DFT results

Calculations on Ac2TeSe (R-3m, rhombohedral) with r2SCAN+rVV10 yield a density of 8.04 g/cm³, an energy above competing phases of -2 meV/atom, a cohesive energy of 5.19 eV/atom and a states at Fermi level of 0.39 per eV per atom.

Calculations on magnesium metagermanate (C2/m, monoclinic) with GGA-PBEsol yield a bulk modulus of 125 GPa. Experimentally, MgGeO3 (ilmenite, R-3) has a bulk modulus of 187 GPa.

Calculations on Mg2Si (Fm-3m) with r2SCAN meta-GGA yield a volume of 21.2 Å³ per atom. Experimentally, Mg2Si (Fm-3m) has a volume of 21.22 Å³/atom (diffraction).

Calculations on the Zr2AgH3(001) surface (P4/mmm, tetragonal) with RPBE yield an adsorption energy of H by RPBE of -0.10 eV, an adsorption energy of N by RPBE of -0.73 eV and an adsorption energy of H less that of N by RPBE of 0.63 eV.

Calculations on chalcopyrite AgAlS2 (I-42d) with r2SCAN meta-GGA yield a computed band gap of 2.51 eV. Experiment gives it a band gap of 3.13 eV (single crystal, room-temperature gap).

With r2SCAN meta-GGA, we obtain for BaYPt4 (F-43m) a formation energy of -0.91 eV per atom.

With r2SCAN meta-GGA, we obtain for the RaNb2O3(001) surface (I4/mmm, tetragonal) a surface energy of 0.44 J/m².

With r2SCAN+rVV10, we obtain for the NaTaTe2(10-13) surface (P63/mmc, hexagonal) (remark: may be polar) a surface energy of 0.55 J/m².

Calculations on barium borate (C2/c, monoclinic) with r2SCAN+rVV10 yield a bulk modulus of 67 GPa. Measurements on BaB2O4 (β, R3) find a bulk modulus of 60.6 GPa.

With r2SCAN meta-GGA, we obtain for the Zr4In2GaN2(0001) surface (P3m1, trigonal) a surface energy of 0.97 J/m².

Calculations on PbSiC2 (P3m1, trigonal) with GGA-PBEsol yield a net magnetic moment of 0.00 μB per atom.

Calculations on Sc2TiO5 (Cmcm, orthorhombic) with r2SCAN meta-GGA yield a formation energy of -3.66 eV per atom.

Calculations on the Ni12In6TaTe12(12-1) surface (P21/m, monoclinic) (spin-restricted) with r2SCAN+rVV10 yield a surface energy of 0.81 J/m².

With r2SCAN meta-GGA, we obtain for Al28SiC20 (R-3, rhombohedral) a formation energy of -0.18 eV per atom.

With r2SCAN meta-GGA, we obtain for TlV4Se5S3 (Cm) a formation energy of -0.91 eV per atom.

Calculations on Rh6GeSiAs2 (Amm2, orthorhombic) with GGA-PBEsol yield a volume of 15.8 Å³ per atom.